First-principles data

LiAg2SbS4 in I-4 (-1% uniaxial strain along [110]) was studied in hybrid DFT (HSE06), where its calculated direct gap E$_g$,dir equals 1.989 eV, its strain energy equals 0.347 meV atom⁻¹ and its uniaxial tensile stress (negative in compression) equals -0.462 GPa.

Within DD-RSH-CAM, ScGaBi2S6 in Pm is found to have a calculated direct gap E$_g$,dir of 1.783 eV.

HgI in I4/mmm was studied in GW (G₀W₀@HSE06), where its calculated direct gap E$_g$,dir equals 3.015 eV.

chalcopyrite ZnSnN$_2$ (+1% biaxial strain in the (001) plane, other dimensions held) was studied in hybrid DFT (HSE06), where its calculated direct gap E$_g$,dir equals 1.164 eV, its strain energy equals 2.655 meV atom⁻¹ and its direction-averaged in-plane stress σ$_{ip}$ (positive for tension) equals 3.090 GPa.

Within DFT (PBEsol), SbVO$_4$ in I4$_1$/amd is found to have a calculated direct gap E$_g$,dir of 1.498 eV.

Within LAK, LaAlO$_3$ in R-3 is found to have a calculated direct gap E$_g$,dir of 4.795 eV. Measurements on LaAlO3 (R-3c) find a band gap of 5.6 eV (single crystal, optical measurement).

cubic AlN in F-43m (-3% uniaxial strain along [110]) was studied in GW (G₀W₀@HSE06), where its calculated direct gap E$_g$,dir equals 6.429 eV. When AlN (F-43m) is measured, the smallest direct gap is 5.93 eV (film, spectroscopic ellipsometry).

RbCsMgBrCl$_3$ in I4mm was studied in hybrid DFT (HSE06), where its calculated direct gap E$_g$,dir equals 5.836 eV.

Within optB88-vdW, SnPb3STeSe2 in Pmm2 is found to have a calculated direct gap E$_g$,dir of 0.524 eV.

Al6P3As2Sb in Pmm2 (on the lattice of Ga6P3As2Sb) was studied in HSEsol, where its calculated direct gap E$_g$,dir equals 1.499 eV.

zinc-blende MgSe (-1.6% biaxial strain in the (001) plane) was studied in DFT (LDA), where its calculated direct gap E$_g$,dir equals 2.397 eV. Experiment gives unstrained MgSe (zincblende, F-43m) a band gap of 4.0 eV.

BaSr$_3$Mg$_2$P$_4$ in Cm was studied in sX-LDA, where its calculated direct gap E$_g$,dir equals 1.543 eV.

Mg$_2$Zn$_5$O$_7$ in R3m was studied in r2SCAN-L, where its calculated direct gap E$_g$,dir equals 1.250 eV.

HgPbF$_6$ in R-3 was studied in vdW-DF2, where its calculated direct gap E$_g$,dir equals 1.178 eV.

Cu$_2$Ga$_2$STe$_3$ in C2 (+1.8% shear strain between [100] and [010]) was studied in hybrid DFT (HSE06), where its calculated direct gap E$_g$,dir equals 1.436 eV, its strain energy equals 1.026 meV atom⁻¹ and its shear stress equals 0.724 GPa.

Within hybrid DFT (HSE06), Ag$_4$SiGeS$_6$ in Cm is found to have a calculated direct gap E$_g$,dir of 1.228 eV.

Within GW (G₀W₀@PBE), In$_2$BP$_3$ in I-4m2 is found to have a calculated direct gap E$_g$,dir of 0.873 eV.

PbHg4S4Se in R3m was studied in optB88-vdW (remark: doubtful: the gap is so narrow that the bands may be crossed or inverted), where its calculated direct gap E$_g$,dir equals 0.037 eV.

Within DFT (r2SCAN), K$_2$ThCu$_2$S$_4$ in C2/m (+0.5% biaxial strain in the (100) plane) is found to have a calculated direct gap E$_g$,dir of 1.336 eV. As measured, unstrained K2ThCu2S4 (C2/m) has an optical gap of 2.17 eV (at an unstated temperature, by optical spectroscopy).

Within hybrid DFT (HSE06), Na$_5$H$_4$F in C2/m is found to have a calculated direct gap E$_g$,dir of 5.636 eV and a hole effective mass (harmonic mean over directions) of 1.583 m0.

Lu2O2Te in P-3m1 (+1% biaxial strain in the (10-10) plane, other dimensions held) was studied in DD-RSH-CAM+SOC, where its calculated direct gap E$_g$,dir equals 1.052 eV.

Within TASK, Ag$_3$Au$_3$H$_4$F$_2$ in Cm is found to have a calculated direct gap E$_g$,dir of 1.589 eV.

RbKAuAs in Ama2 (at 3 GPa) was studied in BLYP, where its calculated direct gap E$_g$,dir equals 1.032 eV.

Within r2SCAN+D4, β-AgAlO$_2$ (+4.5% uniaxial strain along [001]) is found to have a calculated direct gap E$_g$,dir of 1.419 eV.

Within HISS, In2Ga2BAs5 in I-4m2 (+4.5% uniaxial strain along [110], other dimensions held) is found to have a calculated direct gap E$_g$,dir of 0.657 eV, a strain energy of 16.82 meV atom⁻¹ and a uniaxial tensile stress (negative in compression) of 5.315 GPa.

Within hybrid DFT (HSE06), Cs$_2$SnCd$_2$Te$_4$ in C2/m (on the lattice of Rb2SnCd2Te4) is found to have a calculated direct gap E$_g$,dir of 1.736 eV.

Within revPBE0, SrCaBi2O6 in R3 is found to have a calculated direct gap E$_g$,dir of 4.388 eV.

Within hybrid DFT (HSE06), Al4SiGe3O14 in R-3m is found to have a calculated direct gap E$_g$,dir of 4.491 eV.

Within PBE0-1/3, InGa$_3$Te$_2$S$_2$ in P3m1 (at 3 GPa) is found to have a calculated direct gap E$_g$,dir of 1.874 eV.

Within hybrid DFT (HSE06), ZnV$_2$O$_6$ in Amm2 (at 2 GPa) is found to have a calculated direct gap E$_g$,dir of 3.301 eV. Experiment gives ZnV2O6 (C2/m) at ambient pressure a smallest direct gap of 2.6 eV (powder, diffuse reflectance).

In$_3$AlAs$_2$Sb$_2$ in Pmm2 (+1% uniaxial strain along [010]) was studied in r2SCAN0, where its calculated direct gap E$_g$,dir equals 1.401 eV.

ScZn3AlO6 in R3m was studied in hybrid DFT (HSE06), where its calculated direct gap E$_g$,dir equals 3.901 eV and its hole effective mass (harmonic mean over directions) equals 1.177 m0.